- NiAs-type MnTe: DFT-LDA atomic volume 18.3 A^3/atom [experiment: volume 25.20 Å³/atom (diffraction)]
- LaPb2NbO6 (space group Amm2), +0.75% biaxial strain in the (001) plane: DFT (PBE) longest O bond length in the first coordination shell 2.760 Å, perpendicular strain ε⊥ along the (001) normal -1.039 %
- KBiZrTiO6 (space group Cm): MACE-MPA-0 (machine-learned potential) atomic volume 17.8 A^3/atom
- BiI3, sheet: DFT (PBE) min. optical phonon freq. at Γ (imag. as negative) 25.77 1/cm
- hexagonal WC (space group P-6m2), +3% biaxial strain in the (0001) plane, other dimensions held: r2SCAN meta-GGA DOS within ~0.2 eV of EF 0.152 states/eV per atom, Fermi velocity averaged over the Fermi surface 5.101 10⁵ m/s, energy relative to the unstrained structure 52.95 meV atom⁻¹, mean in-plane stress σ∥ (positive = tensile) 25.49 GPa
- SnZnSe2 (space group P4mm): rev-vdW-DF2 (remark: doubtful: the cell is unstable against strain in DFT) C11 36.55 GPa, C12 115.0 GPa, C13 9.35 GPa, C33 28.10 GPa, C44 -3.09 GPa
- BaLiTeF (space group P4/nmm), -0.8% biaxial strain in the (110) plane: r2SCAN meta-GGA energy relative to the unstrained structure 0.804 meV atom⁻¹, mean in-plane stress σ∥ (positive = tensile) -0.514 GPa
- Mg2TiGeO6 (space group R3), +1% biaxial strain in the (0001) plane: DFT (PBEsol) (remark: doubtful) harmonic mean of the directional hole effective masses 1.592 m₀
- ordered Bi2Se0.5Te2.5 (space group Cm), at 4 GPa: rev-vdW-DF2 DOS within ~0.2 eV of EF 0.110 states/eV per atom
- SrNbO3 (space group Imma): DFT (PBE) ΔHf -2.87 eV per atom
- Ca2TiSnO6 (space group Pmm2): SevenNet-l3i5 (machine-learned potential) (remark: without LO-TO splitting) top zone-centre optical mode 751 1/cm
- Zr2N (space group P42/mnm), +2.4% uniaxial strain along [001]: r2SCAN meta-GGA atomic volume 16.4 A^3/atom
- Ti3C2Ge (space group P6_3/mmc), at 1.5 GPa: r2SCAN meta-GGA a-axis length 3.082 Å, unit-cell parameter c 17.77 Å, crystal density 5.461 g/cm3, nearest-neighbor distance averaged over all atoms 2.210 Å, shortest Ge–X distance (X in the first shell) 2.737 Å, longest Ge bond length in the first coordination shell 3.082 Å [experiment: Ti3C2Ge (P63/mmc) at ambient pressure: a = 3.09, c = 17.764 Å (powder X-ray diffraction), density 5.55 g/cm³ (theoretical density from lattice parameters)]
- In6N5P (space group Cm): GFN1-xTB (tight binding) B0 72 GPa
- Ru (space group P6_3/mmc): DFT (PBE) min. optical phonon freq. at Γ (imag. as negative) 105.1 1/cm
- W3GeSi5 (space group Fmm2), +3% biaxial strain in the (001) plane: DFT (PBEsol) energy relative to the unstrained structure 36.64 meV atom⁻¹, mean in-plane stress σ∥ (positive = tensile) 13.61 GPa
- CuNbO3 (space group R-3c): DFT-LDA atomic volume 10.7 A^3/atom [experiment: CuNbO3 (C2/m): volume 13.54 Å³/atom (diffraction)]
- Ba2ScTaO6 (space group P4/mmm): DFT-LDA (remark: doubtful) orientationally averaged electronic relative permittivity εr,∞ 5.197
- NbTaRuCo5 (space group Pmm2): r2SCAN meta-GGA a-axis length 3.644 Å, b lattice parameter 3.661 Å, unit-cell parameter c 7.314 Å, crystal density 11.39 g/cm3, nearest-neighbor distance averaged over all atoms 2.554 Å, shortest Nb–X distance (X in the first shell) 2.550 Å
- B1 KCl: GW (G0W0 from PBE) theoretical band gap 8.28 eV [experiment: band gap 8.5 eV]
- HInO2 (space group Pmn2_1), -2.4% biaxial strain in the (001) plane: DFT (PBEsol) (remark: doubtful) harmonic mean of the directional hole effective masses 1.554 m₀
- ordered Ge0.75Si1.25C (space group Pm), +0.8% biaxial strain in the (100) plane: DFT (PBE) (remark: doubtful) energy relative to the unstrained structure 0.752 meV atom⁻¹
- HfVN2 (space group Imm2): r2SCAN meta-GGA DOS within ~0.2 eV of EF 0.166 states/eV per atom, Fermi velocity averaged over the Fermi surface 1.843 10⁵ m/s, near-EF spin polarization -65.33 %, largest atomic spin magnetic moment 0.662 μ_B
- Pb2HfTiO6 (space group I4mm), at 2.5 GPa: DFT (PBEsol) (remark: doubtful) conduction-band effective mass 0.83 m₀